DFT results

Ge3Sc2Se3Te3 in P-1 by PBEsol => lattice constant a 5.625 Å, lattice constant b 6.981 Å, lattice constant c 7.965 Å
CdCl2 (cadmium chloride) in R-3m by PBE0@PBE => calculated band gap 5.5 eV [expt.: band gap = 6.4 eV (single crystal, near-normal-incidence reflectance)]
ordered Hf0.125Zr0.125Ti0.75O2 in P1 by MACE-MPA-0+D3(BJ) (machine-learned potential) => shear modulus (Hill average) 45.95 GPa, Young's modulus (Hill average) 126.1 GPa, highest zone-centre vibration of the computed cell 821.4 cm⁻¹, energy of mixing from HfTi3O8 and ZrTi3O8 in the Cm structure 0.588 meV/atom
galena (lead sulfide) in Fm-3m, (001) facet, d_slab = 14.8 Å by TPSS (remark: doubtful: it includes the strain energy of another functional's geometry) => surface energy 0.2 J/m²
1T-niobium disulfide, 2D sheet, 3-layer by optB88-vdW => work function 5.6 eV
fcc platinum by SevenNet-0 (machine-learned potential) => volume 16 Å³ per atom [expt.: volume = 15.09 Å³/atom (diffraction)]
(110) body-centered cubic molybdenum surface, d_slab = 8.8 Å by PBE => density of states within about 0.2 eV of the Fermi level 0.909 states/eV per atom
ordered Zn0.5Cd0.5S0.25Se0.25Te0.5 in Pmm2 by PBE => density 5.241 g/cm³, mean distance to the nearest neighbour 2.558 Å, lattice constant a 4.279 Å, lattice constant b 8.706 Å, lattice constant c 6.139 Å, mean distance from Cd to its 4 nearest neighbours 2.732 Å
ordered Hf0.5Zr0.5PCl in Pm, 2D sheet, 1L by PET-OMat-S+D3(BJ) (machine-learned potential) => cleavage energy 0.4 J/m²
ordered Ga0.8Al0.2As in Imm2 by PET-MAD-S 1.6 (machine-learned potential) => volume 23 Å³ per atom
AgAlTe2 (silver aluminum telluride) in Pm, Cd on the Ag site (Cd_Ag) (site 3 of 4), dopant: Cd, 12.5% by r2SCAN+D3(BJ) => density of states within about 0.4 eV of the Fermi level 0.438 states/eV per atom
Y3TlP4 in Pm-3m, neutral missing Y atom (v_Y), 32-atom simulation cell by PBEsol => largest shift of a host atom 3.109 Å
L11 NiCu in R-3m, (10-10) surface, 5.0 Å film by PBEsol (remark: doubtful) => largest spin moment on one atom 0.565 μB
(010) ordered Rb0.5K0.5CuO2 surface in Amm2, d_slab = 9.4 Å by PBEsol => ionization potential 3.6 eV
(10-11) bismuth-I surface, d_slab = 11.1 Å by PBEsol => surface energy 0.3 J/m² [expt.: Bi (phase not stated): mean surface energy = 0.55 J/m² (523 K)]
(010) GaAl2PAs2 surface in Imm2, d_slab = 12.0 Å by SCAN (remark: doubtful: it includes the strain energy of another functional's geometry) => surface energy 0.9 J/m²